Simulation summary

MgS (F-43m); HSE (remark: doubtful: it includes the strain energy of another functional's geometry); E − E(P3m1): 2.53 meV/atom
MoFe2B4 (Immm), (001) biaxial strain, ε_∥ = +2%, ε_⊥ = 0; MACE-MPA-0 (machine-learned potential); strain-induced change in total energy: 12.99 meV/atom; average in-plane stress (tensile positive): 11.87 GPa
Ca2Ni3 (P-3m1); AM05; average volume per atom: 22 Å^3/atom
defect chalcopyrite manganese gallium selenide, uniaxially strained by +1% along [001]; MACE-MPA-0 (machine-learned potential); strain-induced change in total energy: 0.264 meV/atom; applied uniaxial stress (σ > 0 for tension): 0.336 GPa
Co4PtPd3 (R3m); GGA-PBEsol; average volume per atom: 13 Å^3/atom
FeZn2Al6 (P-62m), -0.5% biaxial strain in the (0001) plane; r²SCAN; average volume per atom: 14 Å^3/atom
Ga6AlNSb6 (Imm2); GGA-PBEsol; formation energy from the elements: -0.1 eV per atom
Cr4ZrSe8 (P-3m1), (0001) biaxial strain, ε_∥ = +2.25%, ε_⊥ = 0; PBEsol+DMFT; largest persistent d-electron local moment in the paramagnet: 3.127 μ_B; max. instantaneous d moment: 3.397 μ_B
RhCu6 (R-3m); GGA-PBEsol; average volume per atom: 12 Å^3/atom
Ta2WGe2 (P4/mbm); r2SCAN+SOC; electronic density of states near the Fermi level (within about 0.2 eV): 0.501 states/eV per atom
Rb2NaP (P63/mmc); BLYP+D3(BJ); bulk modulus: 18 GPa
HP3-silicon disulfide, +1.2% [110]/[001] shear strain; DD-r2SCANH; calculated band-gap energy: 5.0 eV
SrCaO4 (C2); AM05; transverse sound velocity v_t of the polycrystalline aggregate: 3.264 km s⁻¹; Debye temperature Θ_D from the average sound velocity: 451.7 K
YbCo2Ga2 (I4/mmm), under biaxial strain of -3% in the (001) plane; HSE; electronic density of states near the Fermi level (within about 0.2 eV): 0.576 states/eV per atom
strontium plumbate (R-3c), keeping the SrTiO3 lattice; HISS; calculated smallest direct gap: 3.519 eV [measured: unstrained SrPbO3 (Pnma): band gap = 1.76 eV (optical)]
GeHf4S7Se3 (P3m1); r2SCAN+rVV10; formation energy from the elements: -1.5 eV per atom